DFT results

Q: What does r2SCAN give for intermetallic VPd5Cu2 (space group I4/mmm)?
A: The net spin moment is 0.00 μB per atom.

Q: What does r2SCAN give for C-type InP3O9?
A: The second-order elastic constant C44 is 36.2 GPa, the second-order elastic constant C55 is 38.1 GPa, the second-order elastic constant C66 is 49.2 GPa, the second-order elastic constant C15 is -14.8 GPa, the second-order elastic constant C25 is 1.6 GPa and the second-order elastic constant C35 is 2.1 GPa.

Q: What does r2SCAN+rVV10 give for galena (PbS) (space group Fm-3m)?
A: The electron band mass is 0.19 mₑ.
In experiments on it, the electron mass is 0.16 m_e (300 K, n-type, 1-17e17 cm-3, apparent Faraday mass assuming spherical energy surfaces, Faraday rotation).

Task: estimate the r2SCAN+rVV10 result for RbK4Br5 (space group I4/mmm).
Answer: hull distance 5 meV atom⁻¹, atomisation energy per atom 3.17 eV per atom and D_calc 2.95 g cm⁻³

Task: estimate the r2SCAN result for Ti2ZnN (titanium zinc nitride) (space group R-3m).
Answer: (ρλ)_max (worst transport axis) 15.3 ×10⁻¹⁶ Ω m²

Q: What does r2SCAN give for Sc2Au6Zn (space group P42/mnm)?
A: The CIE 1976 lightness is 81, the CIELAB a* is 2, the CIE b* is 15 and the metric chroma C*_ab is 15.

Task: estimate the r2SCAN+U result for Mg30ZnCoO32 (magnesium zinc cobalt oxide) (space group P4/mmm).
Answer: enthalpy of formation -2.95 eV per atom

Q: What does r2SCAN give for intermetallic Mg6RuZn12 (space group R-3)?
A: The shortest Zn–Zn distance is 2.53 Å, the Ru–Zn nearest-neighbor distance is 2.59 Å and the Mg–Zn nearest-neighbor distance is 2.76 Å.

Task: estimate the r2SCAN result for YPt8Ag3 (space group R3m).
Answer: CIE 1976 lightness 82, CIELAB a* -2, CIE b* 5 and metric chroma C*_ab 5

Task: estimate the r2SCAN result for intermetallic Zr2Zn2Ga (space group Cmmm).
Answer: σ_abs/V for a small spherical nanoparticle in water at λ = 400–700 nm 14 μm²/μm³ and σ_abs/V for a small spherical nanoparticle in water at λ = 700–1350 nm 5.6 μm²/μm³

Q: What does r2SCAN+rVV10 give for As2Se (space group P-3m1)?
A: The V/N is 22.9 Å³ per atom.

Task: estimate the r2SCAN+rVV10 result for RbAuS (rubidium gold sulfide) (space group Cmcm).
Answer: V_zz(Rb) -5.92 ×10²¹ V/m², quadrupole asymmetry parameter for rubidium 0.88, size of the Rb NMR quadrupolar coupling C_Q 19.1 MHz, highest Rb NQR frequency 10.7 MHz, V_zz(S) -12.1 ×10²¹ V/m² and quadrupole asymmetry parameter for sulfur 0.17

Task: estimate the r2SCAN result for Sc2RhSi2 (scandium rhodium silicide) (space group C2/m).
Answer: n(Sc 3d) per atom summed over filled states 1.9, barycentre of the filled part of the Sc 3d band referenced to the Fermi energy -2.06 eV, n(Rh 4d) per atom summed over filled states 8.4, barycentre of the filled part of the Rh 4d band referenced to the Fermi energy -3.28 eV, n(Si 3p) per atom summed over filled states 3.1 and barycentre of the filled part of the Si 3p band referenced to the Fermi energy -3.32 eV

Task: estimate the r2SCAN+rVV10 result for intermetallic Ba3Sr2Bi3 (space group P63/mcm).
Answer: avg. Bader vol. (Ba) 34.5 Å^3, avg. Bader vol. (Sr) 23.1 Å^3 and avg. Bader vol. (Bi) 57.6 Å^3

Task: estimate the r2SCAN result for intermetallic Ca2PdCu4Ga3 (space group P-4m2).
Answer: calculated bandgap 0.00 eV

Q: What does r2SCAN give for 2H-CuAlO2 (space group P63/mmc)?
A: The hole effective mass m_h* in the (001) plane is 2.7 mₑ and the hole effective mass along the c axis is 7.0 mₑ.
Experimentally, CuAlO2 (delafossite 3R, R-3m) has a hole mass of 0.9 m_e (single crystal, in the basal plane, 300 K, ARPES).

Task: estimate the r2SCAN shifted to the HSE06 gap result for Na2CeSbS4 (space group P2/m).
Answer: n_∞ 2.43, electronic part of the relative permittivity (ε_el) 5.89, refractive index n (λ = 589 nm) 2.60, long-wavelength birefringence 0.215, double refraction for 589 nm light 0.308 and absorption threshold for vertical transitions at α = 1 μm⁻¹ 2.24 eV

Task: estimate the r2SCAN result for intermetallic Sr2Au3InGa4 (space group P-4m2).
Answer: n(Ga 4s) per atom summed over filled states 1.3, barycentre of the filled part of the Ga 4s band referenced to the Fermi energy -6.30 eV, n(Ga 4p) per atom summed over filled states 2.5 and barycentre of the filled part of the Ga 4p band referenced to the Fermi energy -2.89 eV

Task: estimate the r2SCAN result for Cm3CoAl3Ge2 (space group P-62m).
Answer: σ_abs/V for a small spherical nanoparticle in water at λ = 400–700 nm 10 μm²/μm³ and σ_abs/V for a small spherical nanoparticle in water at λ = 700–1350 nm 3.1 μm²/μm³

Task: estimate the r2SCAN+rVV10 result for Zn2PI (space group I-42d).
Answer: DOS effective mass m_d* of the conduction band 0.19 mₑ, conduction band effective density of states N_c at 300 K 2e+18 per cm³, spacing of the two lowest CBs 0.04 eV, effective mass (holes) 0.60 mₑ, effective hole mass for density of states calculations 1.5 mₑ and effective valence band density of states (300 K) 4.7e+19 per cm³

Q: What does r2SCAN give for intermetallic NbW3 (space group P4/mmm)?
A: The Im ε_inter at ħω = 3 eV is 20 and the Im ε_inter at ħω = 5 eV is 22.

Task: estimate the HSE06 result for BaAlSi5O2N7 (space group P1).
Answer: calculated bandgap 5.27 eV

Q: What does r2SCAN+rVV10 give for RbGaBr4 (rubidium gallium bromide) (space group Pnma)?
A: The V_zz(Rb) is -2.53 ×10²¹ V/m², the quadrupole asymmetry parameter for rubidium is 0.55, the size of the Rb NMR quadrupolar coupling C_Q is 8.15 MHz, the highest Rb NQR frequency is 4.28 MHz, the V_zz(Ga) is -0.78 ×10²¹ V/m² and the quadrupole asymmetry parameter for gallium is 0.78.

Q: What does r2SCAN give for orthorhombic YP5O14?
A: The energy separation between the two highest valence bands is 0.00 eV.